First-principles data

Formula  Symmetry  System  Theory  Result  measured
Mg2PdO4  Cmmm  Pt substituting for Pd, 1 in 4  HSE06  unit-cell edge length a 5.963 Å; cell length b 8.487 Å; lattice parameter c 3.002 Å; average bond length at the dopant site (6 nearest neighbors) 2.004 Å; change in average atomic volume 0.553 %  -
ThPbI6  P-31c  Te substituting for I, 1 in 24  HSE06  unit-cell edge length a 7.842 Å; lattice parameter c 14.14 Å; average bond length at the dopant site (2 nearest neighbors) 3.134 Å; change in average atomic volume 0.115 %  -
Co1 Cr3 Nb1 Ta1  P2/m  -  PBEsol  unit-cell edge length a 4.902 Å; cell length b 4.725 Å; lattice parameter c 6.808 Å; theoretical density 10.31 g/cm3; average distance from each atom to its closest neighbor 2.511 Å; avg. distance from Co to its 6 NNs 2.451 Å  -
Cr5 W1  C2/m  -  r2SCAN  unit-cell edge length a 9.150 Å; cell length b 2.903 Å; lattice parameter c 5.797 Å; theoretical density 10.08 g/cm3; average distance from each atom to its closest neighbor 2.473 Å; angle β between the conventional lattice vectors a and c 108.3 °  -
Au1 Ba1 Cu1  P-6m2  Zn replacing Au, site fraction 1/8  r2SCAN  unit-cell edge length a 4.520 Å; lattice parameter c 4.499 Å; average bond length at the dopant site (3 nearest neighbors) 2.514 Å; change in average atomic volume 0.012 %  -
Al3 N2 P1  I-4m2  Ge replacing P, site fraction 1/9  r2SCAN  unit-cell edge length a 3.355 Å; lattice parameter c 14.10 Å; average bond length at the dopant site (4 nearest neighbors) 2.327 Å; change in average atomic volume 0.379 %  -
Pd1 Ru1 Zr2  P4/mmm  Ag replacing Ru, site fraction 1/8  r2SCAN  unit-cell edge length a 3.266 Å; lattice parameter c 6.793 Å; average bond length at the dopant site (8 nearest neighbors) 2.906 Å; change in average atomic volume 0.943 %  -
monoclinic Y2O3  -  -  PBEsol  unit-cell edge length a 13.83 Å; cell length b 3.471 Å; lattice parameter c 8.558 Å  a = 13.892, b = 3.494, c = 8.614 Å (synchrotron powder XRD, on the paper's own axes)
Bi2InSb3Te9  P3m1  Ge substituting for Bi (site 1 of 2), 1 in 6  r2SCAN+D3(BJ)  unit-cell edge length a 4.293 Å; lattice parameter c 30.82 Å; average bond length at the dopant site (6 nearest neighbors) 3.070 Å; change in average atomic volume -1.460 %  -
Al1 Be1 Ga1 Te4  I-4  -  r2SCAN  unit-cell edge length a 5.872 Å; lattice parameter c 11.80 Å  -
F6 Sr1 Ti1  -  (110) thin film, film thickness ~9 Å, plane indexed on the ordered lattice  PBEsol  unit-cell edge length a 6.041 Å; cell length b 8.543 Å; average distance from each atom to its closest neighbor 1.927 Å; thickness between the outermost atoms 8.574 Å  -
ordered Ba2.5Ca0.5Mg2  P4/mmm  -  r2SCAN  unit-cell edge length a 4.395 Å; lattice parameter c 23.06 Å; theoretical density 3.071 g/cm3; average distance from each atom to its closest neighbor 3.821 Å; minimum atomic pair distance r_min 3.757 Å  -
Au1 Br4 Cl2 Cu1 Rb2  I4/mmm  Te replacing Br, site fraction 1/12  r2SCAN  unit-cell edge length a 7.579 Å; lattice parameter c 10.69 Å; average bond length at the dopant site (2 nearest neighbors) 2.669 Å; change in average atomic volume 2.039 %  -
SnGe2STe2  Pm  Bi substituting for Sn (next to 3 S and 3 Te), 1 in 4  r2SCAN  unit-cell edge length a 7.383 Å; cell length b 4.137 Å; lattice parameter c 11.08 Å; average bond length at the dopant site (6 nearest neighbors) 3.196 Å; change in average atomic volume -1.209 %  -
Ga1 Pd2 Y1  -  (100) thin film, thickness: approx. 7 Å  PBEsol  unit-cell edge length a 5.516 Å; cell length b 7.059 Å; average distance from each atom to its closest neighbor 2.600 Å; thickness between the outermost atoms 5.999 Å  -
In2MnNiO6  P21/c  -  HSE06  unit-cell edge length a 5.122 Å; cell length b 5.326 Å; lattice parameter c 9.135 Å; theoretical density 7.059 g/cm3; average distance from each atom to its closest neighbor 1.955 Å; angle β between the conventional lattice vectors a and c 124.0 °  a = 5.135 Å (powder, diffraction, on the paper's own axes)
TiNbO4  Cm  N substituting for O (site 7 of 9), 8.33% N  r2SCAN  unit-cell edge length a 8.983 Å; cell length b 6.662 Å; lattice parameter c 7.311 Å; average bond length at the dopant site (3 nearest neighbors) 1.957 Å; change in average atomic volume 0.461 %  -
Co3Ni5  Cmmm  -  r2SCAN  unit-cell edge length a 6.900 Å; cell length b 7.140 Å; lattice parameter c 3.449 Å  -
B5 N3 P2  Imm2  -  r2SCAN  unit-cell edge length a 2.836 Å; cell length b 14.33 Å; lattice parameter c 3.949 Å  -
Ca1 Co2 Ge1 Si1  I4mm  As replacing Si, site fraction 1/5  r2SCAN  unit-cell edge length a 3.898 Å; lattice parameter c 10.15 Å; average bond length at the dopant site (4 nearest neighbors) 2.291 Å; change in average atomic volume 0.633 %  -
Al12 Nb1 Ta1 Ti2  P4/mmm  Hg replacing Al (next to 8 Al and 4 Nb), 8.33% Hg doping  r2SCAN  unit-cell edge length a 3.881 Å; lattice parameter c 17.24 Å; average bond length at the dopant site (12 nearest neighbors) 2.879 Å; change in average atomic volume 3.480 %  -
C1 Nb1 Ti2  -  (100) thin film, film thickness ~10 Å, plane indexed on the ordered lattice  PBEsol  unit-cell edge length a 3.029 Å; cell length b 7.425 Å; average distance from each atom to its closest neighbor 2.224 Å; thickness between the outermost atoms 8.250 Å  -
YCu3Se3  R-3  Mg substituting for Cu, 1 in 12  r2SCAN  unit-cell edge length a 6.967 Å; lattice parameter c 20.06 Å; average bond length at the dopant site (7 nearest neighbors) 2.714 Å; change in average atomic volume 2.002 %  -
C2 Cr1 Ta1 V1  R3m  Si replacing C (next to 3 Ta and 3 V), site fraction 1/14  r2SCAN  unit-cell edge length a 3.041 Å; lattice parameter c 20.54 Å; average bond length at the dopant site (6 nearest neighbors) 2.352 Å; change in average atomic volume 2.961 %  -
Ge4 Ni4 Sc3  Immm  Si replacing Ge (9-fold site), site fraction 1/12  r2SCAN  unit-cell edge length a 3.890 Å; cell length b 6.563 Å; lattice parameter c 12.81 Å; average bond length at the dopant site (9 nearest neighbors) 2.669 Å; change in average atomic volume -0.382 %  -
brownmillerite-type Ca2Al2O5  -  Ti replacing Al (4-fold site), site fraction 1/8  r2SCAN  unit-cell edge length a 14.68 Å; cell length b 5.358 Å; lattice parameter c 5.235 Å; average bond length at the dopant site (4 nearest neighbors) 1.906 Å; change in average atomic volume 1.372 %  -
Rb2 Sn1 Te4 Zn2  C2/m  -  HSE06  unit-cell edge length a 16.95 Å; cell length b 4.504 Å; lattice parameter c 8.716 Å; theoretical density 4.933 g/cm3; average distance from each atom to its closest neighbor 2.949 Å; angle β between the conventional lattice vectors a and c 109.6 °  -
ordered Cd0.5Hg0.5S  P-4m2  -  HSE06  unit-cell edge length a 4.178 Å; lattice parameter c 11.79 Å; theoretical density 6.085 g/cm3; average distance from each atom to its closest neighbor 2.554 Å; minimum atomic pair distance r_min 2.549 Å  -
Pt2NiIn4  R-3m  -  r2SCAN  unit-cell edge length a 4.247 Å; lattice parameter c 27.37 Å; theoretical density 10.58 g/cm3; average distance from each atom to its closest neighbor 2.640 Å; minimum atomic pair distance r_min 2.548 Å  -
MgPd2Ag  P4/mmm  Au substituting for Pd, 1 in 16  r2SCAN  unit-cell edge length a 4.138 Å; lattice parameter c 3.709 Å; average bond length at the dopant site (12 nearest neighbors) 2.846 Å; change in average atomic volume 0.421 %  -
Rh2NiAl3  P4/mmm  -  r2SCAN  unit-cell edge length a 2.961 Å; lattice parameter c 8.728 Å; theoretical density 7.499 g/cm3; average distance from each atom to its closest neighbor 2.537 Å; avg. distance from Rh to its 14 NNs 2.736 Å  -
A15 Nb3Al  Pm-3n  Re substituting for Al, 1 in 8  r2SCAN  unit-cell edge length a 5.180 Å; average bond length at the dopant site (12 nearest neighbors) 2.881 Å; change in average atomic volume -0.163 %  -